{"formula": "BaCdO6Se2", "sg": "R-3", "xc": "PBEsol", "static permittivity": 12.7}
{"formula": "Cd2Se3TeZn2", "sg": "Pm", "xc": "PBEsol", "remark": "doubtful", "static permittivity": 10.9}
{"formula": "BiNa2O4Y", "sg": "P2/m", "xc": "r2SCAN+D3(BJ)", "static permittivity": 62.7}
{"formula": "Br2Cs2K2O", "sg": "I4/mmm", "xc": "PBEsol", "static permittivity": 7.8}
{"formula": "rutile GeO2", "sg": "P42/mnm", "case": "+4.5% shear strain between [001] and [110]", "xc": "r2SCAN", "static permittivity": 13.1, "observed": "unstrained GeO2 (P42/mnm): static permittivity 14.5 (single crystal, in the basal plane, infrared reflectance)"}
{"formula": "Ba2SrSO6", "sg": "Fm-3m", "case": "at 4.5 GPa", "xc": "PBEsol", "static permittivity": 14.9}
{"formula": "K2CdSnS4", "sg": "C2", "case": "+1.6% uniaxial strain along [010], other dimensions held", "xc": "PBEsol", "static permittivity": 9.6}
{"formula": "BiLuO6Sr2", "sg": "C2/m", "xc": "r2SCAN", "static permittivity": 22.5}
{"formula": "ClI2Li3", "sg": "Imm2", "case": "biaxial ε∥ = +1.5%, (001) plane", "xc": "PBEsol", "static permittivity": 5.2}
{"formula": "AgScSe2", "sg": "P3m1", "xc": "PBEsol", "static permittivity": 20.5}
{"formula": "YInSe3", "sg": "Pnma", "xc": "PBEsol", "remark": "doubtful", "static permittivity": 32.6}
{"formula": "CuRbS", "sg": "I4/mmm", "case": "initial space group I4/mmm", "xc": "PBEsol", "static permittivity": 6.4}
{"formula": "MgS2Sn", "sg": "P3m1", "xc": "PBEsol", "static permittivity": 18.1}
{"formula": "Rb3AsSe4", "sg": "I-43m", "xc": "PBEsol", "remark": "doubtful", "static permittivity": 8.2}
{"formula": "Ca2GeSe4Sn", "sg": "P2/m", "case": "biaxial ε∥ = -2.25%, (001) plane", "xc": "PBEsol", "remark": "doubtful", "static permittivity": 41.8}
{"formula": "cubic double perovskite Ba2O6ScTa", "xc": "r2SCAN+D3(BJ)-ATM", "static permittivity": 36.4}
{"formula": "BaCaO8S2", "sg": "R-3", "xc": "r2SCAN+D4", "static permittivity": 7.5}
{"formula": "AlCdInO4", "sg": "Imma", "xc": "PBEsol", "static permittivity": 11.0}
{"formula": "GaAlB2N4", "sg": "Cm", "xc": "PBEsol", "static permittivity": 10.2}
{"formula": "RbCdIrBrCl5", "sg": "P1", "xc": "PBEsol", "static permittivity": 6.0}
{"formula": "CdMgS3SeZn2", "sg": "Cm", "xc": "r2SCAN", "static permittivity": 8.4}
{"formula": "HfN2Zn", "sg": "I-42d", "case": "biaxial ε∥ = +2.4%, (001) plane", "xc": "PBEsol", "static permittivity": 12.2}
{"formula": "Al2Se5", "sg": "I4/m", "case": "biaxial ε∥ = -1%, (001) plane", "xc": "PBEsol+D3(BJ)-ATM", "static permittivity": 20.4}
{"formula": "La3S8Y", "sg": "P1", "xc": "r2SCAN", "static permittivity": 12.3}
{"formula": "Na2O4RbSb", "sg": "I-42m", "case": "biaxial ε∥ = +1%, (001) plane", "xc": "r2SCAN+D3(BJ)", "static permittivity": 6.2}
{"formula": "GaIrSrTi", "sg": "F-43m", "xc": "PBEsol", "remark": "doubtful", "static permittivity": 58.3}
{"formula": "LiNbO3-type O3TiZn", "xc": "PBEsol", "static permittivity": 37.3, "observed": "O3TiZn (R-3): static permittivity 19 (microwave dielectric resonator)"}
{"formula": "Cs2MgH4", "sg": "I4/mmm", "case": "+2.4% biaxial strain in the (100) plane", "xc": "r2SCAN", "static permittivity": 10.5}
{"formula": "HgO8W2Zn3", "sg": "P1", "xc": "PBEsol", "static permittivity": 20.5}
{"formula": "Ca2MgS3", "sg": "P-3m1", "xc": "r2SCAN", "static permittivity": 12.3}
{"formula": "CsNaS", "sg": "R-3m", "xc": "PBEsol", "static permittivity": 7.5}
{"formula": "Li2S", "sg": "Pnma", "case": "(100) biaxial strain, ε∥ = -1.5%, ε⊥ = 0", "xc": "r2SCAN", "static permittivity": 13.0}